DFT results

DFT (PBE) run on trigonal MnFeSe2 [P-3m1, No. 164] (remark: doubtful) finished: DOS near E_F (about ±0.2 eV) = 0.419 states/eV per atom, degree of spin polarisation around E_F = 33.67 %
DFT (PBEsol) run on NbWS3Se, Cl at the Se position in a sheet, doped with 25% chlorine finished: DOS near E_F (about ±0.4 eV) = 0.402 states/eV per atom
rSCAN run on hexagonal TaNbTiN3 [P-6m2, No. 187], Bi at the Ti position (site 2 of 2), doped with 16.7% bismuth finished: DOS near E_F (about ±0.4 eV) = 0.341 states/eV per atom
DFT (PBE) run on monoclinic YSc3AlGaN6 [C2, No. 5] finished: hole conductivity effective mass (directional harmonic mean) = 0.488 m0, formation energy referenced to the C2 phases of YSc4GaN6 and YAl4GaN6 = 29.08 meV per atom
r2SCAN meta-GGA run on monoclinic Mg4Zn3O7 [C2/m, No. 12], F at the O position (site 4 of 4), substituted fraction x = 1/21 (remark: doubtful: it includes the strain energy of another functional's geometry) finished: ΔE_sub = 1.4 eV
LAK run on orthorhombic Si7C [Amm2, No. 38], Sb at the Si position (site 5 of 5), substituted fraction x = 1/28 (remark: doubtful) finished: DOS near E_F (about ±0.4 eV) = 0.095 states/eV per atom
HSEsol run on 1T-SnSSe, sheet, 2 layers thick finished: calculated bandgap energy = 1.5 eV; vs expt.: SnSSe (alloy, P-3m1): band gap 1.59 eV (nanostructure, diffuse reflectance)
DFT (PBEsol) run on orthorhombic BiSeI(010) slab [Pnma, No. 62], film 4.2 angstroms in thickness finished: calculated E_g (direct) = 1.895 eV; vs expt.: BiSeI (Pnma): smallest direct gap 1.39 eV (film, room-temperature photoluminescence peak)
r2SCAN meta-GGA run on rhombohedral PbCdTe2 [R-3m, No. 166], Al at the Pb position, doped with 14.3% aluminum finished: DOS near E_F (about ±0.4 eV) = 0.144 states/eV per atom
r2SCAN meta-GGA run on rhombohedral Ti2CN(10-10) slab [R-3m, No. 166], film 5.2 angstroms in thickness finished: DOS near E_F (about ±0.2 eV) = 0.574 states/eV per atom
HSE06+D3(BJ) run on tiemannite (HgSe), (110) surface, film 6.6 angstroms in thickness finished: VBM depth below vacuum = 5.9 eV; vs expt.: HgSe (F-43m): ionisation energy 5.8 eV (photoelectric threshold)
r2SCAN+rVV10 run on tetragonal CaPd2As2(100) slab [I4/mmm, No. 139], film 4.3 angstroms in thickness (remark: doubtful: it includes the strain energy of another functional's geometry) finished: surface energy σ = 1.0 J m⁻²
DFT (PBE) run on WSe2, neutral W antisite on the Se site in a sheet, calculated in a cell of 36 atoms finished: maximum spin magnetic moment on a single atom = 1.103 μ_B
HSE06@PBE run on trigonal InBPSb(11-20) slab [P3m1, No. 156], film 3.9 angstroms in thickness finished: conduction band minimum below the vacuum level = 4.0 eV
SevenNet-0 (machine-learned potential) run on tetragonal PdPb2 [I4/mcm, No. 140], Zn at the Pd position, substituted fraction x = 1/8 finished: ΔE_sub = 0.7 eV
DFT (PBEsol) run on triclinic AlSb [P1, No. 1] finished: DOS near E_F (about ±0.4 eV) = 0.451 states/eV per atom